DFT results

Fr2NaGaCl5F (I4mm, tetragonal) (strained +3.6% in shear between [110] and [001]) was studied in r2SCAN (remark: without LO-TO splitting), where its highest Γ-point phonon frequency equals 453 cm-1. MgCd3SeTe3 (P3m1, trigonal) was studied in LDA (remark: without LO-TO splitting), where its highest Γ-point phonon frequency equals 285 cm-1. PtTe (R-3m, rhombohedral) (+1.6% equibiaxial strain in (0001)) was studied in rVV10 (remark: without LO-TO splitting), where its highest Γ-point phonon frequency equals 157 cm-1. When PtTe (R-3m) is measured, the highest zone-centre phonon is 185.1 cm⁻¹ (film, Raman). MgCd3S2Se2 (R3m) (-2% biaxial strain in the (0001) plane) was studied in PBEsol (remark: without LO-TO splitting), where its highest Γ-point phonon frequency equals 303 cm-1.